DFT-PBE gives PbBeO<sub>4</sub>H<sub>4</sub> (P2<sub>1</sub>) (compare: mixture) an E<sub>g</sub> (PBE) of 3.61 eV.

DFT-r2SCAN gives TaZrO<sub>3</sub>F<sub>3</sub> (R3) (non-spin-polarized) a mean atomic volume of 16 Å³ per atom.

DFT-r2SCAN predicts that CuNiEu<sub>2</sub>As<sub>2</sub> (Imm2) has a density of 7.82 g/cc, an E<sub>hull</sub> (compound itself excluded from the hull) of 22 meV/atom, a cohesive energy E<sub>c</sub> of 4.06 eV per atom and an electronic DOS g(E<sub>F</sub>) of 0.88 per eV per atom.

DFT-r2SCAN predicts that LaAuGe (P-6m2) has a density of 9.37 g/cc, an E<sub>hull</sub> (compound itself excluded from the hull) of 29 meV/atom, a cohesive energy E<sub>c</sub> of 4.69 eV per atom and an electronic DOS g(E<sub>F</sub>) of 0.61 per eV per atom.

DFT-r2SCAN predicts that PbCaF<sub>6</sub> (R-3) has a density of 4.43 g/cc and a cohesive energy E<sub>c</sub> of 4.18 eV per atom.

r2SCAN+U disordered spins predicts that VCrO<sub>4</sub> (I4<sub>1</sub>md) (transition: Curie) has a mean-field Curie temperature from disordered local moments of 110 K.

r2SCAN+rVV10 gives Fe<sub>4</sub>NaS<sub>4</sub> (P2/m) a density of 3.54 g/cc, an E<sub>hull</sub> (compound itself excluded from the hull) of 33 meV/atom and a cohesive energy E<sub>c</sub> of 4.31 eV per atom.

DFT-r2SCAN predicts that CrTaSi (Pnma) has a theoretical energy gap of 0.0 eV.

DFT-r2SCAN gives SnPbAuNi (P3m1) a G of 31 GPa and a Young modulus of 83 GPa.

DFT-r2SCAN gives Pd<sub>4</sub>Co (I4/m) a density of 11.15 g/cc and a cohesive energy E<sub>c</sub> of 4.22 eV per atom.

DFT-PBE predicts that PbSb2O6-type MnSb<sub>2</sub>O<sub>6</sub> has a magnetic moment per atom of 0.0 Bohr magnetons per atom. When MnSb2O6 (P-31m) is measured, the saturation moment per atom is 0.5444 μB (powder, in a saturating field, 2.4 K, pulsed-field magnetisation up to 25 T).

DFT-r2SCAN gives Li<sub>3</sub>SbS<sub>4</sub> (I-42m) a magnetic moment per atom of 0.0 Bohr magnetons per atom.

DFT-r2SCAN predicts that FeCuF<sub>6</sub> (P2<sub>1</sub>/c) has a largest site-resolved magnetic moment of 3.81 Bohr magnetons, a magnetization of 0.35 T and a FM stabilisation energy against the most favourable competing order of 92 meV per magnetic atom.

r2SCAN+U+rVV10 gives monoclinic perovskite MnBiO<sub>3</sub> (C2/c) a largest site-resolved magnetic moment of 3.41 Bohr magnetons, a magnetization of 0.76 T and a FM stabilisation energy against the most favourable competing order of 31 meV per magnetic atom. As measured, MnBiO3 (C2/c) has a saturation moment per atom of 0.72 μB (monoclinic distorted perovskite, ceramic, 5 K, magnetometry). As measured, MnBiO3 (monoclinic perovskite, C2) has an ordered moment of 3.2 μB (for Mn, 20 K, neutron powder diffraction).

r2SCAN+U gives Cs<sub>2</sub>FeO<sub>5</sub>P (Ama2) a magnetic moment per atom of 0.0 Bohr magnetons per atom.

DFT-PBE gives CsCl-type RuPu (Pm-3m) a magnetic moment per atom of 2.2 Bohr magnetons per atom.

r2SCAN+U predicts that TiHg<sub>2</sub>LiF<sub>6</sub> (C2) has a density of 5.80 g/cc, an E<sub>hull</sub> (compound itself excluded from the hull) of 12 meV/atom and an electronic DOS g(E<sub>F</sub>) of 0.04 per eV per atom.

r2SCAN+U predicts that Cr<sub>5</sub>O<sub>12</sub> (P622) has a density of 2.97 g/cc and an E<sub>hull</sub> (compound itself excluded from the hull) of 114 meV/atom.

r2SCANh gives LuHfSbO6 (P-31c) a theoretical smallest direct band-gap energy E<sub>g</sub>,dir of 4.95 eV and a density of 8.57 g/cc.

r2SCAN+D4 predicts that H<sub>2</sub>Cl<sub>2</sub>O<sub>5</sub> (Cmc2<sub>1</sub>) has a formation enthalpy of -0.2 eV per atom.

DFT-PBE gives BiSmBa<sub>2</sub>O<sub>6</sub> (P2<sub>1</sub>/c) a mean atomic volume of 17 Å³ per atom.

r2SCAN+rVV10 gives GdO<sub>3</sub>H<sub>3</sub> (R3c) a mean atomic volume of 11 Å³ per atom. When GdO3H3 (P63/m) is measured, the volume is 9.00 Å³/atom (diffraction).

DFT-r2SCAN gives Fe<sub>2</sub>VB<sub>2</sub> (P-4m2) (remark: the magnetic order is undecided) a largest site-resolved magnetic moment of 2.84 Bohr magnetons, a magnetization of 0.00 T, a magnitude of the spin polarization at the Fermi level of 0.0 % and a FM stabilisation energy against the most favourable competing order of 0.0 meV per magnetic atom.

DFT-PBE gives Al<sub>3</sub>V<sub>2</sub>TaSi<sub>3</sub> (C2) a density of 5.69 g/cc, an E<sub>hull</sub> (compound itself excluded from the hull) of 107 meV/atom, a cohesive energy E<sub>c</sub> of 5.08 eV per atom and an electronic DOS g(E<sub>F</sub>) of 0.57 per eV per atom.